Calculated properties

rhombohedral La2ScFeO6 (R-3), at 20 GPa / PET-OMat-S (machine-learned potential) / volume 11.3 Å³/atom
trigonal ZnSiN2 (P3m1) / TPSS / volume 10.6 Å³/atom
monoclinic PdNi3GeSi3 (Pm) / SCAN / volume 12.8 Å³/atom
trigonal ordered Si0.5Ge0.5 (P3m1), -2% uniaxial strain along [0001] / r2SCAN / volume 21.2 Å³/atom
cubic Mg2Sb (Fm-3m) / LDA / volume 27.7 Å³/atom
ScB2N3 (Cmcm), at 4 GPa / rev-vdW-DF2 / volume 9.1 Å³/atom
monoclinic Ta2Nb2V2C5N (Pm), -2% biaxial strain in the (001) plane / PBEsol / volume 10.7 Å³/atom
2H-AlN, +0.8% biaxial strain in the (10-10) plane / PBE+D3(BJ) / volume 10.5 Å³/atom; vs experiment: unstrained AlN (P63mc): volume 10.43 Å³/atom (diffraction)
CdZnTe2 (R3m), at 2 GPa / PET-OMat-S (machine-learned potential) / volume 31.4 Å³/atom
YScB4N6 (Cm) / r2SCAN / volume 8.3 Å³/atom
θ-Al2O3 (C2/m), -2% uniaxial strain along [001] / PBE / volume 9.6 Å³/atom; vs experiment: unstrained Al2O3 (C2/m): volume 9.37 Å³/atom (diffraction)
ScInAl2N4 (P2/m), +1% biaxial strain in the (001) plane / PBE / volume 10.5 Å³/atom
trigonal Al2Pb (P-3m1) / PET-MAD-S 1.6 (machine-learned potential) / volume 21.9 Å³/atom
Sn2CSi5 (Cmm2), at 3 GPa / PET-OMat-S (machine-learned potential) / volume 20.0 Å³/atom
tetragonal KSn2Cl5 (I4/mcm) / r2SCAN / volume 28.1 Å³/atom
orthorhombic RuCoNiSi6 (Imm2) / r2SCAN / volume 13.4 Å³/atom